Computed values

Compound  Space group  System  experiment  Theory  Remark  Calculated band gap [eV]
wurtzite zinc selenide(10-10) surface  P63mc  14.0 Å film  bulk ZnSe (wurtzite, P63mc): band gap = 2.8 eV  HSE06@PBE  -  2.47
rhombohedral BiSbTe3  R3m  -  -  optB86b-vdW  doubtful: the gap is so narrow that the bands may be crossed or inverted  0.06
orthorhombic ordered NiGe0.5Si0.5(010) surface  Pmc21  17.3 Å film  -  DFT-PBE  -  0.00
α-germanium selenide  -  2D form, 1 layer  GeSe (Pnma): band gap = 1.26 eV (nanostructure, 4 layers, diffuse reflectance)  PBE0@PBE  -  2.25